- rutile-type SiO₂, +1% [100] uniaxial strain: BKS (force field) volume 7.7 Å^3/atom [measured: unstrained SiO2 (P42/mnm): volume = 7.75 Å³/atom (diffraction)]
- Ca₄SO₃ (space group Pm-3m): PET-OMAD-S (machine-learned potential) Debye temperature derived from elastic moduli 586.1 K